Simulation summary

dibarium ferrite (Ama2)
functional: r²SCAN+U
largest atomic moment: 3.72 μB
magnetisation: 0.00 T
lead of parallel spins over the best other order: -200.8 meV per magnetic atom
measured: BaFeO2.5 (monoclinic vacancy-ordered perovskite, P21/c): ordered moment = 3.8 μB (for Fe, 300 K, neutron powder diffraction)

Rb5BiO5 (P1)
functional: HSE06
calculated band gap: 2.66 eV

Pb4O(PO4)2 (C2)
functional: PBE
magnetic moment: 0.00 μB/atom

BaLaAgSe3 (Cmcm)
functional: HSE06
calculated band gap: 2.30 eV

MgFe3B8O16 (P2)
functional: r²SCAN+U
volume: 8.1 Å³/atom

CaNi4Sn (Cmmm)
functional: r²SCAN+rVV10
density: 7.29 g/cm³
energy above competing phases: 41 meV/atom
cohesive energy: 4.44 eV/atom
states at Fermi level: 0.62 per eV per atom

LaPdAl4 (Pmma)
functional: r2SCAN
magnetic moment: 0.00 μB/atom

BaMgI4 (I-4)
functional: r²SCAN+rVV10
magnetic moment: 0.00 μB/atom

Ba8(O2)9 (Immm)
functional: r2SCAN
volume: 16.4 Å³/atom

Sr2NiO2Cl2 (I4/mmm)
functional: r²SCAN+U
density: 4.49 g/cm³
energy above competing phases: 6 meV/atom

Ti5Ni2Be11 (R-3m)
functional: r2SCAN
volume: 10.7 Å³/atom

Na5Mg3Mn2Se10 (C2/m)
functional: PBEsol
density: 4.23 g/cm³
states at Fermi level: 0.32 per eV per atom